DFT results

demicheleite-(Cl) (BiSCl), neutral Cl_S defect, 24-site supercell
functional: LDA
calculated largest energy gap near the Fermi level: 1.573 eV
calculated HOMO-LUMO gap: 0.000 eV
measured: undoped BiSCl (Pnma): band gap = 1.9 eV (powder)